## ZrNbSe4 [P2/m], -3% uniaxial strain along [001]
PBEsol+DMFT results
largest long-lived d-shell local moment in the paramagnetic state: 0.202 μ_B
largest instantaneous d-shell moment m_inst: 1.706 μ_B
quasiparticle mass enhancement: 1.104

## SrBF5 [No. 31]
HSE12 results
computed bandgap energy: 10.7 eV

## RbAlAsH [P63mc]
DFT-PBEsol results
hole eff. mass (directional harmonic avg.): 0.356 mₑ
arithmetic mean of the Voigt and Reuss shear moduli: 23.22 GPa
Hill Young's modulus E_H: 57.31 GPa
stiffness matrix element C11: 78.23 GPa
stiffness matrix element C12: 30.11 GPa

## MnCsF6 [No. 166], lattice fixed to that of CsReF6
DFT (r2SCAN) results
remark: doubtful: the average over energy may be far from the value at the Fermi level itself, and can even change the other way
density of states N(E) averaged over approximately E_F ± 0.2 eV: 0.787 states/eV per atom

## CoRuMoW [No. 25]
SevenNet-l3i5 (machine-learned potential) results
remark: without LO-TO splitting
top zone-centre optical mode: 216 cm^-1

## BaPbCl4 [P4/mmm]
PET-MAD-S 1.6 (machine-learned potential) results
remark: without LO-TO splitting
top zone-centre optical mode: 204 cm^-1

## C28H26N4S4 [No. 2]
rVV10 results
remark: doubtful: the cell isn't fully relaxed
average volume per atom: 10 Å3/atom
expt.: volume 10.55 Å³/atom (133 K, diffraction)

## C8H7SbO2 [No. 4]
rVV10 results
enthalpy of formation: -0.1 eV/atom